When TaMoCo6 in P-6m2 (-2.25% biaxial strain in the (0001) plane) is calculated with PBE, the DOS near E_F (about ±0.2 eV) is 0.950 states/eV per atom.

We ran PBEsol on Li2ZrMoO4 in P-6m2 (-1.5% biaxial strain in the (0001) plane) and found that its mean atomic volume is 9.6 Å^3/atom.

We ran PBEsol on Os4HgPb in P-6m2, #187 and found that its formation enthalpy is 1.28 eV/atom.

When NaRb3H4 in Pmmm, #47 (uniaxially strained by +0.5% along [010]) is calculated with PBE, the effective mass of electrons is 0.49 mₑ.

We ran PBE on HfZrCN in P-6m2, #187 (-3% biaxial strain parallel to (0001)) and found that its N(E_F) is 0.267 states/eV per atom, its total energy per atom referenced to zero strain is 41.96 meV/atom and its average in-plane normal stress (+ tensile, − compressive) is -18.50 GPa.

When Mo2S3Te in P3m1, #156 (uniaxially strained by -1.5% along [0001]) is calculated with PBE+D3(BJ), the mean atomic volume is 18.5 Å^3/atom.

We ran PBEsol on Co2FeMg in P4/mmm, #123 and found that its magnetic moment is 1.17 Bohr magnetons per atom.

We ran EAM (force field) on CoPd2Ni in Pmm2, #25 and found that its Voigt–Reuss–Hill shear modulus is 50.23 GPa, its E_VRH is 137.5 GPa, its ν_VRH is 0.368, its speed of sound (longitudinal, polycrystalline) is 4.807 km/s, its v_t (polycrystal) is 2.194 km/s and its θ_D from elastic constants is 312.0 K.

When a 2D sheet of Sb2S3 is calculated with PBE, the mean 2D Young's modulus is 71.57 N/m.

We ran PBEsol on ZnGeSi2N4 in I-4, #82 (uniaxially strained by -2% along [001]) and found that its mean atomic volume is 11.1 Å^3/atom.

When RuPt in P4/mmm, #123 (+0.8% biaxial strain parallel to (001)) is calculated with PBEsol (remark: without LO-TO splitting), the maximum zone-center phonon frequency (no LO-TO splitting) is 209 cm-1.

We ran LAK on SnSi7 in Amm2, #38 (pressure: 1.5 GPa) and found that its theoretical E_gap is 0.64 eV.

When Hf4AlN3 in P63/mmc (-1% biaxial strain in the (0001) plane) is calculated with PBEsol, the DOS near E_F (about ±0.4 eV) is 0.220 states/eV per atom, the total energy per atom referenced to zero strain is 3.548 meV/atom and the average in-plane normal stress (+ tensile, − compressive) is -4.285 GPa.

We ran PET-OMat-S (machine-learned potential) on Sr5Bi3 in P6_3/mcm, #193 (uniaxially strained by -0.75% along [11-20]) and found that its mean atomic volume is 39.2 Å^3/atom.

We ran PBEsol on CrCS in Pmn21 (-1% uniaxial strain along [001]) and found that its longest S–neighbour distance in the first coordination sphere is 1.712 Å and its mean transverse normal strain is 0.390 %.

We ran WC on ZrP in Fm-3m (at 5 GPa) and found that its DOS near E_F (about ±0.2 eV) is 0.450 states/eV per atom and its average v_F is 7.988 10⁵ m/s.

We ran PW91 on MnBO3 in R-3c, #167 and found that its magnetic moment is 0.80 Bohr magnetons per atom.

When NaCl-type ZnSe is calculated with PBEsol, the mass density is 6.526 g/cm³, the average nearest-neighbour interatomic distance is 2.638 Å, the unit cell dimension a is 5.277 Å and the ⟨d_NN⟩ (Zn site, 6-fold coordination) is 2.638 Å. As measured, ZnSe (F-43m) has a density of 5.27 g/cm³ (Irtran 4).

We ran r2SCAN on Ge2Sb2Se5 in Cm and found that its unit cell dimension a is 12.71 Å, its b is 5.705 Å, its c is 8.974 Å, its mass density is 5.423 g/cm³, its average nearest-neighbour interatomic distance is 2.615 Å and its interaxial angle β in the conventional cell is 132.5 °.

We ran MACE-MPA-0 (machine-learned potential) on Th2SbO2I in P4mm, #99 and found that its elastic stiffness coefficient c44 is 72.59 GPa, its ν_VRH is 0.284, its speed of sound (longitudinal, polycrystalline) is 4.546 km/s, its v_t (polycrystal) is 2.496 km/s and its θ_D from elastic constants is 297.2 K.

When ZrGe3O8 in C222, #21 is calculated with HSEsol, the theoretical E_gap is 3.95 eV.

When InGaSe2 in R3m, #160 (+2% biaxial strain parallel to (0001)) is calculated with PET-MAD-S 1.6+D3(BJ) (machine-learned potential), the mean atomic volume is 27.4 Å^3/atom.

We ran LDA on Al4B2N3P3 in P3m1, #156 (remark: doubtful: it includes the strain energy of another functional's geometry) and found that its formation enthalpy is -0.58 eV/atom.

We ran PBEsol on rutile-type ZrO2 in P4_2/mnm, #136 ((001) biaxial strain, ε_∥ = -2.25%, ε_⊥ = 0) and found that its theoretical lowest direct bandgap is 3.703 eV. Experimentally, unstrained ZrO2 (monoclinic, P21/c) has a smallest direct gap of 5.3 eV (electron energy loss spectroscopy).

When a 2D sheet of HfZrSe2Te2 (biaxial in-plane strain ε = -1.5%) is calculated with PBE (remark: doubtful), the work function is 4.71 eV.

When Pt3TeSe5 in P3m1, #156 is calculated with PBE (remark: doubtful: the average over energy may be far from the value at the Fermi level itself, and can even change the other way), the DOS near E_F (about ±0.2 eV) is 0.269 states/eV per atom.

When a 2D sheet of YZrCl2 is calculated with PBE, the unit cell dimension a is 3.579 Å, the average nearest-neighbour interatomic distance is 2.706 Å, the geometric thickness (center to center of the outermost atoms) is 6.099 Å, the minimum distance from Cl to its nearest neighbors is 2.666 Å and the longest Cl–neighbour distance in the first coordination sphere is 2.746 Å.

We ran PBE+D3(BJ)+U on AgCu3O2 in Cmce, #64 (-1% biaxial strain parallel to (001)) and found that its theoretical E_gap is 0.49 eV.

When Na4RhO4 in I4/m, #87 is calculated with PBE (remark: doubtful), the direction-averaged hole mass m_h (harmonic mean) is 4.390 mₑ.

We ran r2SCAN on In2GaAsSb2 in P3m1, #156 and found that its formation enthalpy is -0.26 eV/atom.

When Ge3N4 in I-43d, #220 is calculated with MACE-MPA-0 (machine-learned potential), the mean atomic volume is 11.8 Å^3/atom.

When HfGeO4 in P-4m2 is calculated with B3LYP, the theoretical E_gap is 2.74 eV.